Calculated properties

Compound & Space group & System & Method & Result & lab value \\
\hline
stishovite (silica) & - & under 8 GPa pressure & PBEsol & a 4.153 Å; cell parameter along the c axis 2.665 Å; mass density 4.341 g/cm^3; nearest-neighbor distance averaged over all atoms 1.757 Å; shortest Si nearest-neighbour distance 1.757 Å; longest Si–neighbour distance in the first coordination sphere 1.792 Å & SiO2 (stishovite, P42/mnm) at ambient pressure: a = 4.18, c = 2.67 Å (298 K), density = 4.29 g/cm³ (from X-ray cell) \\
3C-silicon carbide & - & - & PBEsol & a 4.356 Å; mass density 3.222 g/cm^3; nearest-neighbor distance averaged over all atoms 1.886 Å; shortest C nearest-neighbour distance 1.886 Å; longest C–neighbour distance in the first coordination sphere 1.886 Å & a = 4.35 Å (fcc), density = 3.21 g/cm³ (β, cubic, theoretical) \\
L12 Cu$_{3}$Au & Pm$\bar{3}$m & - & PBEsol & a 3.709 Å; mass density 12.62 g/cm^3; nearest-neighbor distance averaged over all atoms 2.623 Å; shortest Cu nearest-neighbour distance 2.623 Å; longest Cu–neighbour distance in the first coordination sphere 2.623 Å & a = 3.75 Å (L1_2) \\
orthorhombic iron disulfide & - & - & PBEsol & a 4.366 Å; b lattice parameter 5.331 Å; cell parameter along the c axis 3.343 Å; mass density 5.120 g/cm^3; nearest-neighbor distance averaged over all atoms 2.191 Å & a = 4.445, b = 5.425, c = 3.386 Å (diffraction, on the paper's own axes), density = 4.89 g/cm³ (marcasite, from specific gravity) \\